Computed values

compound  symmetry  case  functional  result  lab value
Mo$_2$SSe$_2$Te  P2$_1$/m  -  r2SCAN+D3(BJ)  unit cell dimension a 5.738 Å; b 3.326 Å; c-axis lattice parameter 13.56 Å; theoretical density 6.550 g/cm3; avg. NN distance r$_{NN}$ 2.492 Å; lattice parameter β (conventional cell) 93.17 °  -
SiSb  P$\bar{6}$m2  -  GGA-PBEsol  unit cell dimension a 3.115 Å; c-axis lattice parameter 5.070 Å; theoretical density 5.840 g/cm3; avg. NN distance r$_{NN}$ 3.108 Å; shortest Si nearest-neighbor distance 3.108 Å  -
Cs$_2$O  R$\bar{3}$m  -  GGA-PBE  unit cell dimension a 4.264 Å; c-axis lattice parameter 22.43 Å; theoretical density 3.975 g/cm3; avg. NN distance r$_{NN}$ 2.893 Å; shortest O–neighbor distance in the first coordination shell 2.893 Å; maximum first-shell bond length around oxygen 2.893 Å  a = 4.256, c = 18.99 Å (X-ray powder diffraction), density = 4.65 g/cm³ (hexagonal, 298 K)
hawleyite (CdS)  -  ε_[111] = +0.75%, uniaxial  GGA-PBE  unit cell dimension a 5.922 Å; theoretical density 4.620 g/cm3; avg. NN distance r$_{NN}$ 2.563 Å; shortest Cd–neighbor distance in the first coordination shell 2.563 Å; maximum first-shell bond length around cadmium 2.567 Å; avg. transverse strain ε$_T$ -0.218 %  unstrained CdS (cubic, F-43m): density = 4.82 g/cm³; unstrained CdS (zincblende, F-43m): a = 5.83 Å (300 K)
Ge$_2$SiN$_4$  Cc  under biaxial strain of -3% in the (010) plane  GGA-PBEsol  unit cell dimension a 6.551 Å; b 9.665 Å; c-axis lattice parameter 5.632 Å; theoretical density 5.241 g/cm3; avg. NN distance r$_{NN}$ 1.767 Å; shortest Si–neighbor distance in the first coordination shell 1.730 Å  -
TiSi  Cmmm  +1.5% biaxial strain in the (001) plane  GGA-PBE  unit cell dimension a 3.709 Å; b 4.251 Å; c-axis lattice parameter 3.766 Å; theoretical density 4.248 g/cm3; avg. NN distance r$_{NN}$ 2.643 Å; shortest Si–neighbor distance in the first coordination shell 2.643 Å  unstrained TiSi (FeB type, Pnma): density = 4.34 g/cm³
Pb$_3$SnTi$_2$O$_9$  Cmmm  -  r²SCAN  unit cell dimension a 5.642 Å; b 16.91 Å; c-axis lattice parameter 3.997 Å; theoretical density 8.534 g/cm3; avg. NN distance r$_{NN}$ 2.100 Å; shortest Sn–neighbor distance in the first coordination shell 1.999 Å  -
Co$_6$GeSi$_5$  Pmm2  -  GGA-PBEsol  unit cell dimension a 2.735 Å; b 3.406 Å; c-axis lattice parameter 14.34 Å; theoretical density 7.047 g/cm3; avg. NN distance r$_{NN}$ 2.335 Å; shortest Ge–neighbor distance in the first coordination shell 2.355 Å  -
Ge$_2$SbGaTe$_5$  P3m1  under biaxial strain of +1.6% in the (0001) plane  rev-vdW-DF2  unit cell dimension a 4.262 Å; c-axis lattice parameter 16.45 Å; theoretical density 6.255 g/cm3; avg. NN distance r$_{NN}$ 2.944 Å; shortest Ge–neighbor distance in the first coordination shell 2.951 Å; maximum first-shell bond length around germanium 3.011 Å  -
Au$_2$AsPO$_8$  C2  under biaxial strain of +1% in the (001) plane  GGA-PBE  unit cell dimension a 7.957 Å; b 6.321 Å; c-axis lattice parameter 7.766 Å; theoretical density 5.396 g/cm3; avg. NN distance r$_{NN}$ 1.707 Å; shortest As–neighbor distance in the first coordination shell 1.733 Å  -
WMoS4  P-6m2  +1.5% uniaxial strain along [0001]  r2SCAN+D3(BJ)  unit cell dimension a 3.167 Å; c-axis lattice parameter 12.54 Å; theoretical density 6.217 g/cm3; avg. NN distance r$_{NN}$ 2.403 Å; shortest S–neighbor distance in the first coordination shell 2.401 Å; maximum first-shell bond length around sulfur 2.406 Å  -
KLaBi  I4/mmm  -  GGA-PBE  unit cell dimension a 5.177 Å; c-axis lattice parameter 18.83 Å; theoretical density 5.094 g/cm3; avg. NN distance r$_{NN}$ 3.515 Å  -